| compound | space group | method | result | lab value |
|---|---|---|---|---|
| LaNiSb | F-43m | PET-OMAD-S (machine-learned potential) | longitudinal speed of sound in a polycrystal 4.133 km/s; transverse speed of sound in a polycrystal 2.152 km/s; elastic Debye temperature 251.2 K | - |
| LaYPdZn | F-43m | PET-MAD-S 1.6 (machine-learned potential) | longitudinal speed of sound in a polycrystal 3.453 km/s; transverse speed of sound in a polycrystal 1.506 km/s; elastic Debye temperature 176.7 K | - |
| ordered In0.2Al0.8As0.8Sb0.2 | Imm2, no. 44 | r2SCAN meta-GGA | longitudinal speed of sound in a polycrystal 5.296 km/s; transverse speed of sound in a polycrystal 3.006 km/s; elastic Debye temperature 339.5 K | - |
| V3CuAg | Cmcm, no. 63 | GGA-PBEsol | longitudinal speed of sound in a polycrystal 5.574 km/s; transverse speed of sound in a polycrystal 2.648 km/s; elastic Debye temperature 373.0 K | - |
| NaLiZnSeS | Cm | HSE06 hybrid DFT | longitudinal speed of sound in a polycrystal 4.416 km/s; transverse speed of sound in a polycrystal 2.522 km/s; elastic Debye temperature 308.6 K | - |
| ordered Mg0.25Cd0.75Te0.75S0.25 | Cm, no. 8 | HSEsol | longitudinal speed of sound in a polycrystal 3.607 km/s; transverse speed of sound in a polycrystal 1.732 km/s; elastic Debye temperature 184.6 K | - |
| ScPtAs | F-43m, no. 216 | GGA-PBEsol | longitudinal speed of sound in a polycrystal 4.617 km/s; transverse speed of sound in a polycrystal 2.303 km/s; elastic Debye temperature 289.0 K | - |
| GaAl2In2BAs6 | Cm, no. 8 | GGA-PBEsol | longitudinal speed of sound in a polycrystal 4.891 km/s; transverse speed of sound in a polycrystal 2.720 km/s; elastic Debye temperature 318.8 K | - |
| NbNiAl | F-43m, no. 216 | MACE-MPA-0 (machine-learned potential) | longitudinal speed of sound in a polycrystal 6.103 km/s; transverse speed of sound in a polycrystal 3.191 km/s; elastic Debye temperature 420.9 K | - |
| ordered GaSe0.75S1.25 | P1, no. 1 | GGA-PBEsol | longitudinal speed of sound in a polycrystal 3.393 km/s; transverse speed of sound in a polycrystal 2.042 km/s; elastic Debye temperature 238.3 K | - |
| ordered Ba0.5Sr0.5Al2S2Se2 | C222, no. 21 | GGA-PBEsol | longitudinal speed of sound in a polycrystal 4.172 km/s; transverse speed of sound in a polycrystal 2.389 km/s; elastic Debye temperature 268.4 K | - |
| ordered Ta1.5Nb0.5W | Cmm2, no. 35 | GGA-PBEsol | longitudinal speed of sound in a polycrystal 4.553 km/s; transverse speed of sound in a polycrystal 2.222 km/s; elastic Debye temperature 289.7 K | - |
| YInSi2O7 | C2, no. 5 | GGA-PBEsol | longitudinal speed of sound in a polycrystal 7.072 km/s; transverse speed of sound in a polycrystal 3.615 km/s; elastic Debye temperature 520.0 K | - |
| BaSi2 | P4332, no. 212 | PET-OMAD-S (machine-learned potential) | longitudinal speed of sound in a polycrystal 4.700 km/s; transverse speed of sound in a polycrystal 2.774 km/s; elastic Debye temperature 313.8 K | BaSi2 (Pnma): longitudinal speed of sound = 4.1 km/s (measured sound velocity), Debye temperature = 260 K |
| ordered Al0.6Ga0.4Sb0.4As0.6 | Cm, no. 8 | GGA-PBEsol | longitudinal speed of sound in a polycrystal 4.928 km/s; transverse speed of sound in a polycrystal 2.803 km/s; elastic Debye temperature 317.1 K; hole mass (harmonic mean over directions) 0.153 m_e | - |
| CrMoRu | Imma, no. 74 | GGA-PBEsol | longitudinal speed of sound in a polycrystal 6.519 km/s; transverse speed of sound in a polycrystal 3.409 km/s; elastic Debye temperature 476.1 K | - |
| ordered Al0.5Ga1.5SiO5 | Pnn2, no. 34 | GGA-PBEsol | longitudinal speed of sound in a polycrystal 7.613 km/s; transverse speed of sound in a polycrystal 4.190 km/s; elastic Debye temperature 616.3 K | - |
| Nb3Rh | Pm-3n, no. 223 | PET-OMAD-S (machine-learned potential) | longitudinal speed of sound in a polycrystal 5.431 km/s; transverse speed of sound in a polycrystal 2.772 km/s; elastic Debye temperature 361.9 K | - |
| ordered Sn0.4Ge0.6 | Imm2, no. 44 | GGA-PBEsol | longitudinal speed of sound in a polycrystal 4.145 km/s; transverse speed of sound in a polycrystal 2.350 km/s; elastic Debye temperature 257.8 K | - |
| ordered Al0.5Ga1.5STe2 | P1, no. 1 | GGA-PBEsol | longitudinal speed of sound in a polycrystal 3.206 km/s; transverse speed of sound in a polycrystal 1.912 km/s; elastic Debye temperature 207.3 K | - |
| SrMg4Sc | F-43m, no. 216 | PET-OMat-S (machine-learned potential) | longitudinal speed of sound in a polycrystal 4.692 km/s; transverse speed of sound in a polycrystal 2.454 km/s; elastic Debye temperature 272.3 K | - |
| Sc6Se5S | P-62m, no. 189 | GGA-PBEsol | longitudinal speed of sound in a polycrystal 5.760 km/s; transverse speed of sound in a polycrystal 3.290 km/s; elastic Debye temperature 404.9 K | - |
| RuB | Immm, no. 71 | r2SCAN meta-GGA | longitudinal speed of sound in a polycrystal 7.558 km/s; transverse speed of sound in a polycrystal 4.181 km/s; elastic Debye temperature 637.9 K | - |
| ordered In0.6Ga0.2Al0.2P | Cm, no. 8 | GGA-PBEsol | longitudinal speed of sound in a polycrystal 5.392 km/s; transverse speed of sound in a polycrystal 2.979 km/s; elastic Debye temperature 346.6 K | - |